First-principles data

DFT-PBEsol run on Mo2Co3Pt3 (Pmmm) finished: net moment = 0.20 μB/atom
rSCAN run on MnFeCo3Ni3 (P4mm, no. 99) finished: net moment = 1.71 μB/atom
PW91 run on Cr3CN2 (P-3m1, no. 164) finished: net moment = 0.93 μB/atom
DFT (LDA) run on HMnO2 (P21/c, no. 14) finished: net moment = 0.50 μB/atom
AM05 run on HfNbCrN3 (P3m1, no. 156), +2% uniaxial strain along [0001] finished: net moment = 0.38 μB/atom
DFT-PBEsol run on La2AlNiO6 (P4/mmm, no. 123) (remark: doubtful) finished: net moment = 0.02 μB/atom
LDA+U run on alpha-LiFePO4, -3% biaxial strain in the (001) plane (remark: not the ground state) finished: net moment = 0.57 μB/atom; vs expt.: unstrained LiFePO4 (orthorhombic olivine, Pnma): saturation moment per atom = 0.6286 μB (single crystal, in a saturating field, 5 K, pulsed-field magnetization)
DFT-PBE run on NiIrCo (P3m1, no. 156), +4.5% shear strain between [0001] and [11-20] (remark: doubtful) finished: net moment = 0.00 μB/atom
DFT-PBE run on MnFeNi6 (Fm-3m), -1.5% biaxial strain in the (001) plane finished: net moment = 1.22 μB/atom
DFT-PBE run on NiFe (Cm, no. 8), +1% biaxial strain in the (001) plane finished: net moment = 1.64 μB/atom; vs expt.: unstrained Fe0.5Ni0.5 (alloy, Fm-3m): saturation moment per atom = 1.56 μB (single crystal, 300 K, disordered, volume magnetization)
DFT-PBEsol run on Co2Pd (P-3m1, no. 164), -2% biaxial strain in the (0001) plane finished: net moment = 1.22 μB/atom
DFT-PBE run on CuPtMn2 (F-43m) (remark: not the ground state) finished: net moment = 1.77 μB/atom
DFT-r2SCAN run on MnZn3Cr8O16 (C222, no. 21) finished: net moment = 0.18 μB/atom
DFT-PBEsol run on Co3Zn2 (R-3m, no. 166), spins ferromagnetic finished: net moment = 0.88 μB/atom
DFT-PBE run on Lu6Co2In (Immm, no. 71) finished: net moment = 0.00 μB/atom
r²SCAN+D3(BJ) run on W2TaReS8 (P-6m2, no. 187), +2% uniaxial strain along [11-20], other dimensions held finished: net moment = 0.05 μB/atom
DFT-PBE run on HfNbV2O8 (C2/m, no. 12), +2.4% biaxial strain in the (100) plane, other dimensions held finished: net moment = 0.25 μB/atom
DFT (LDA) run on CeTe3, sheet, -1% biaxial strain in its plane (remark: doubtful) finished: net moment = 0.17 μB/atom
DFT-PBEsol run on FePtNi4 (P3m1, no. 156) finished: net moment = 0.88 μB/atom
DFT-PBEsol run on Li2NbOsO6 (R3, no. 146) finished: net moment = 0.20 μB/atom
MS2 run on La2TiFeO6 (R-3, no. 148), +2% biaxial strain in the (0001) plane, other dimensions held finished: net moment = 0.00 μB/atom
DFT-PBE run on Fe2CoNi (Imm2, no. 44) finished: net moment = 1.81 μB/atom
DFT-PBE run on rhombohedral BiFeO3 (R3c, no. 161), at 6 GPa finished: net moment = 0.00 μB/atom; vs expt.: BiFeO3 (perovskite): saturation moment per atom = 0.01 μB (in a saturating field, 5 K, weak ferromagnetism of canted antiferromagnet, epitaxial film, SQUID magnetometry)
DFT-PBE run on CdMnSe2 (C2/m), -0.5% biaxial strain in the (010) plane finished: net moment = 0.00 μB/atom
DFT-r2SCAN run on VSSe, sheet (remark: doubtful) finished: net moment = 0.35 μB/atom
BLYP run on VWO5 (Pmn21, no. 31) finished: net moment = 0.13 μB/atom
PBE+U run on CsNi4F13 (I-4, no. 82) finished: net moment = 0.00 μB/atom
PBE+U run on YCrSi2O7 (Cmme) finished: net moment = 0.27 μB/atom
DFT-PBE run on CoRu (Cmme) finished: net moment = 1.15 μB/atom
rVV10 run on CaCu5-type LaCo5 (P6/mmm, no. 191) finished: net moment = 1.10 μB/atom; vs expt.: net moment = 1.41 μB/atom (at 4.2 K, by magnetisation measurements)
TPSS run on HFeO2 (Pmn21, no. 31) finished: net moment = 0.25 μB/atom
DFT-PBEsol run on MnPS3, sheet, on the lattice of MnPSe3 finished: net moment = 1.00 μB/atom